Calculated properties

fcc platinum / AM05 / elastic Debye temperature 243.9 K [lab value: Debye temperature 240 K (fcc)]
Mg1 O2 Zn1 (space group No. 123), under biaxial strain of +1.2% in the (001) plane / MS2 / hole mass (harmonic mean over directions) 0.740 m_e / energy relative to the unstrained cell 2.347 meV/atom / mean in-plane stress, positive in tension 2.914 GPa
Ge1 Nb1 Ti1 (space group No. 156) / PET-MAD-S 1.6 (machine-learned potential) (remark: doubtful: it relaxed to a cell whose proportions differ from the given one's by over 8%; without LO-TO splitting) / top optical phonon 288 cm⁻¹
disodium telluride (Na2Te) (space group No. 225), under 3 GPa pressure / PET-OMAD-S (machine-learned potential) / volume 28.2 Å³ per atom [lab value: Na2Te (Fm-3m) at ambient pressure: volume 32.60 Å³/atom (diffraction)]
BN (space group F-43m) / DFT (PBEsol) (remark: without LO-TO splitting) / top optical phonon 1047 cm⁻¹ [lab value: highest zone-centre phonon 1054 cm⁻¹]
Cd2HgSSe2 (space group I-4m2) / r2SCAN meta-GGA / hole mass (harmonic mean over directions) 0.159 m_e
K2PdC2 (space group P-3m1) / DFT (PBE) / mean electron mass 0.36 electron masses
δ′-dititanium nitride (space group No. 141) / PET-OMat-S (machine-learned potential) / volume 12.8 Å³ per atom [lab value: volume 12.58 Å³/atom (diffraction)]
rock-salt BaTe (space group Fm-3m), +1% biaxial strain in the (110) plane / DFT (PBEsol) (remark: doubtful) / mean electron mass 0.35 electron masses
Li1 Ti2 (space group No. 139) / PET-OMat-S (machine-learned potential) / volume 18.1 Å³ per atom
Mo3 Ta1 (space group No. 123) / DFT (PBEsol) / Drude plasma energy (mean over directions) 7.790 eV / Drude plasma energy (in the basal plane) 7.780 eV / Drude plasma energy (along c) 7.809 eV / resistivity times mean free path, ρλ (mean over directions) 7.170 10⁻¹⁶ Ω m² / resistivity times mean free path, ρλ (in the basal plane) 7.191 10⁻¹⁶ Ω m² / resistivity times mean free path, ρλ (along c) 7.126 10⁻¹⁶ Ω m²
rock-salt ScP (space group Fm-3m) / DFT (PBE) / density of states within about 0.2 eV of the Fermi level 0.127 states/eV per atom
Al1 Ga1 N2 (space group No. 156), under biaxial strain of +1% in the (0001) plane / GW (G₀W₀@PBE) / calculated band gap 4.22 eV
beta-brass (CuZn) (space group Pm-3m), +2% biaxial strain in the (111) plane, other dimensions held / SevenNet-0 (machine-learned potential) (remark: without LO-TO splitting) / top optical phonon 174 cm⁻¹
Al2 As1 Sb1 (space group No. 115), under 4 GPa pressure / DFT (PBEsol) / volume 24.6 Å³ per atom
Heusler VFe2Ga / DFT-LDA (remark: doubtful: the average over energy may be far from the value at the Fermi level itself, and can even change the other way) / density of states within about 0.2 eV of the Fermi level 0.164 states/eV per atom